DFT results

r2SCAN gives Cd3S4Zn (Pm) (P1-type order, 42% pairs of dissimilar atoms) an E − E(Cm ordering) of -3.307 meV atom⁻¹.
GFN1-xTB (tight binding) predicts that 10H-SiC (P3m1) (at 10 GPa) has a volume per atom of 10.8 A^3/atom. Measurements on SiC (P3m1) at ambient pressure find a volume of 10.34 Å³/atom (diffraction).
PBE predicts that O4TiW (Cmmm) (+0.5% uniaxial deformation along [001]) has a volume per atom of 11.0 A^3/atom.
MACE-MPA-0 (machine-learned potential) gives Mo2RhPt (Pmm2) (+1.6% biaxial strain in the (100) plane) a volume per atom of 15.2 A^3/atom.
LDA predicts that CaS2Sr (R-3m) has a stiffness matrix element C13 of 42.44 GPa, a stiffness matrix element C33 of 103.9 GPa, a stiffness matrix element C44 of 51.25 GPa, a polycrystalline Poisson's ratio ν (Hill average) of 0.235, an isotropic aggregate VP of 5.881 km/s and a transverse wave speed cT in a polycrystalline solid of 3.460 km/s.
PBE predicts that InN3Sc2 (P-3m1) ((0001) biaxial strain, ε = +2.4%) has a strain energy of 17.14 meV atom⁻¹ and a direction-averaged in-plane stress σip (positive for tension) of 9.593 GPa.
RPBE gives CHf (P6_3/mmc) a calculated energy gap of 0.00 eV.
rev-vdW-DF2 gives Ge4SSe2Te (Pm) (-0.5% uniaxial deformation along [010]) a lattice parameter a of 4.473 Å, a lattice constant b of 3.900 Å, a c-axis length of 11.07 Å, a crystal density of 5.229 g/cm^3, an average distance from each atom to its closest neighbor of 2.559 Å and a shortest Se nearest-neighbour distance of 2.579 Å.